Computed values

cubic double perovskite La₂MnCoO₆ by GGA-PBE (remark: doubtful) → spin polarization P close to the Fermi level -84.68 %
trirutile ZnTa₂O₆ by PET-OMat-S (machine-learned potential) (remark: without LO-TO splitting) → maximum zone-center phonon frequency (no LO-TO splitting) 853 cm⁻¹
Ga₃AlN₄ in Cm, keeping the In₃AlN₄ lattice by optB88-vdW → directionally averaged hole effective mass (harmonic mean) 0.182 m₀
Bi₂Te₂Se in R3̄m, ε_biax = -4.5% in the (0001) plane, all other strains zero by SevenNet-0+D3(BJ) (machine-learned potential) → lowest zone-centre optic mode frequency (negative when imaginary) 45.71 cm⁻¹
GeSi5N8 in I-4, +1.5% uniaxial strain along [110] by SevenNet-l3i5 (machine-learned potential) → V/N 10 Å³/atom
ScAl₂P₃ in P6̄m2 by GGA-PBEsol → density of states within about 0.2 eV of the Fermi energy 0.197 states/eV per atom
PdTiSi₂ in Pmn2₁, keeping the PdNiSi₂ lattice by GGA-PBEsol → mean distance to the closest neighbouring atom 2.412 Å, avg. NN distance at the Ti site (10 neighbors) 2.582 Å
Cu₃TeS₃Cl in R3m, +3% isotropic strain within the (0001) plane by PET-OMAD-S (machine-learned potential) → V/N 20 Å³/atom; vs measured: unstrained Cu3TeS3Cl (R3m): volume 20.25 Å³/atom (diffraction)
MgZn₂HgSe₄ in Pmm2 by PBE+D3(BJ) (remark: without LO-TO splitting) → maximum zone-center phonon frequency (no LO-TO splitting) 325 cm⁻¹
Y2ScInN4 in Pmmm by GGA-PBE → directionally averaged hole effective mass (harmonic mean) 0.337 m₀, G_H 110.8 GPa, E_Hill 270.8 GPa, VRH Poisson's ratio 0.222, v_L (polycrystal) 7.189 km/s
In₅Ga₂P₄As₃ in R3m by GFN1-xTB (tight binding) → C44 15.79 GPa
CuInSSe in Pmm2, -2.25% uniaxial strain along [100], other dimensions held by GGA-PBEsol (remark: without LO-TO splitting) → maximum zone-center phonon frequency (no LO-TO splitting) 295 cm⁻¹
WSSe in P3̄m1, ε_biax = +2% in the (0001) plane, all other strains zero by PET-MAD-S 1.6+D3(BJ) (machine-learned potential) → elastic strain energy 13.22 meV per atom, average in-plane stress (σ_xx + σ_yy)/2 (tensile > 0) 5.325 GPa
Na₂PbSnO₄ in P6̄m2, at 2.5 GPa by GGA-PBE → length of lattice vector a 3.977 Å, length of lattice vector c 9.318 Å, calculated density 5.671 g/cm3, mean distance to the closest neighbouring atom 2.175 Å, shortest bond length from Pb to its first coordination sphere 2.296 Å, longest Pb–neighbour distance in the first coordination sphere 2.296 Å
GaBAsSb in Pmm2 by r2SCAN+rVV10 → calculated E_g 0.0 eV
CoCu in P3m1, -1% biaxial strain in the (0001) plane by GGA-PBE → density of states within about 0.2 eV of the Fermi energy 0.708 states/eV per atom, spin polarization P close to the Fermi level -51.77 %, highest spin moment of any atom 1.678 μB, elastic strain energy 3.397 meV per atom, average in-plane stress (σ_xx + σ_yy)/2 (tensile > 0) -4.135 GPa
orthorhombic tridymite (SiO₂) in C222₁, ε_biax = +1.5% in the (001) plane, all other strains zero by GGA-PBEsol → mean distance to the closest neighbouring atom 1.615 Å, shortest bond length from Si to its first coordination sphere 1.610 Å, longest Si–neighbour distance in the first coordination sphere 1.621 Å
TlI3 in I4/mmm by vdW-DF → V/N 46 Å³/atom
WMo3Se2Te6 in P-6m2, +2.25% shear strain between [11-20] and [1-100] by rev-vdW-DF2 → elastic strain energy 2.058 meV per atom, shear stress τ 1.218 GPa
WMoN₂ in Cc by r²SCAN → shortest bond length from N to its first coordination sphere 2.136 Å, longest N–neighbour distance in the first coordination sphere 2.261 Å
TiNbO4 in Cmmm, at 4 GPa by AM05 → calculated E_g 0.0 eV
MgSiP₂O₈ in Amm2 by r²SCAN → enthalpy of formation -2.5 eV/atom
β-Si₃N₄ in P6₃/m, +1.2% uniaxial strain parallel to [112̄0] by GGA-PBEsol → elastic strain energy 1.441 meV per atom, uniaxial stress (+ tensile, − compressive) 3.762 GPa
Ca₂YV₃O₈ in P1̄ by PBE+U → enthalpy of formation -2.9 eV/atom
In2O3 in P-3m1 by GGA-PBE (remark: doubtful) → directionally averaged hole effective mass (harmonic mean) 1.395 m₀
MgZn2O3 in I-4m2, +2.4% biaxial strain in the (001) plane by SevenNet-l3i5 (machine-learned potential) → V/N 12 Å³/atom
HfGeO₄ in P4̄m2 by GGA-PBE (remark: without LO-TO splitting) → maximum zone-center phonon frequency (no LO-TO splitting) 704 cm⁻¹
TaNbC in P3m1 by r²SCAN → V/N 14 Å³/atom
CuMn₂AsSe₄ in Cm by GGA-PBEsol → V/N 22 Å³/atom
Ta₂O₅ in Pmmn, -1% isotropic strain within the (010) plane by GGA-PBE → longest Ta–neighbour distance in the first coordination sphere 2.241 Å, ε_⊥ (normal to the (010) plane) 0.798 %
Cu₃AgBr₄ in P4̄3m, +2% isotropic strain within the (001) plane by CHGNet 0.3.0+D3(BJ) (machine-learned potential) → V/N 24 Å³/atom
beta-Mg₃As₂ in P3̄m1, -1% isotropic strain within the (101̄0) plane by GGA-PBEsol → directionally averaged hole effective mass (harmonic mean) 0.169 m₀, elastic strain energy 1.224 meV per atom, average in-plane stress (σ_xx + σ_yy)/2 (tensile > 0) -0.924 GPa